{"compound": "SrCa2LiN", "space_group": "P4/mmm", "method": "DFT-LDA", "remark": "doubtful: it includes the strain energy of another functional's geometry", "formation energy from the elements [eV atom⁻¹]": -0.50}
{"compound": "barium aluminate", "space_group": "No. 5", "method": "GGA-PBEsol", "average bond length from Al to its 4 closest atoms [angstrom]": 1.755}
{"compound": "CsKScBiTe4", "space_group": "No. 10", "method": "r2SCAN meta-GGA", "relative permittivity εr (electronic contribution, averaged over directions)": 8.422, "isotropically averaged refractive index n(λ → ∞)": 2.902}
{"compound": "MgZnPb2As4", "space_group": "No. 82", "system": "+2.4% uniaxial strain along [100]", "method": "GGA-PBEsol", "remark": "without LO-TO splitting", "highest-frequency Γ mode without LO–TO splitting [cm^-1]": 293}
{"compound": "K2SrOsO6", "space_group": "Fm-3m", "method": "SevenNet-l3i5+D3(BJ) (machine-learned potential)", "longitudinal acoustic velocity (polycrystalline average) [km/s]": 4.958, "vt (polycrystal) [km/s]": 2.614, "Debye temperature from elastic constants [K]": 345.0}
{"compound": "ScHfMo4", "space_group": "F-43m", "system": "at 10 GPa", "method": "HSE06 hybrid DFT", "calculated energy band gap [eV]": 0.00}
{"compound": "BeHg3TeS3", "space_group": "No. 160", "system": "-2.4% uniaxial strain along [1-100], other dimensions held", "method": "GGA-PBEsol", "strain energy [meV atom⁻¹]": 3.543, "uniaxial stress (tension positive) [GPa]": -1.991}
{"compound": "TaW4", "space_group": "No. 87", "method": "SG4", "mean atomic volume [A^3/atom]": 16.1}
{"compound": "NbMn", "space_group": "No. 221", "method": "HSE06 hybrid DFT", "elastic stiffness coefficient c44 [GPa]": 101.2, "ν_VRH": 0.270, "longitudinal acoustic velocity (polycrystalline average) [km/s]": 6.825, "vt (polycrystal) [km/s]": 3.832, "Debye temperature from elastic constants [K]": 525.7}
{"compound": "Cs4Ag2TaNbSe8", "space_group": "No. 22", "method": "DFT-LDA", "hole effective mass mh* harmonically averaged over directions [m_0]": 1.307}
{"compound": "Sn2Pb9Si", "space_group": "P3m1", "method": "GGA-PBEsol", "lowest q = 0 optical phonon frequency ν_opt (minus sign if imaginary) [cm^-1]": 11.95}
{"compound": "yttrium chromite", "space_group": "No. 167", "method": "rVV10+U", "remark": "not the ground state", "maximum local spin moment [Bohr magnetons]": 2.717, "experimental value": "YCrO3 (orthorhombic perovskite, Pnma): ordered moment = 2.45 μB (for Cr, 12 K, neutron powder diffraction)"}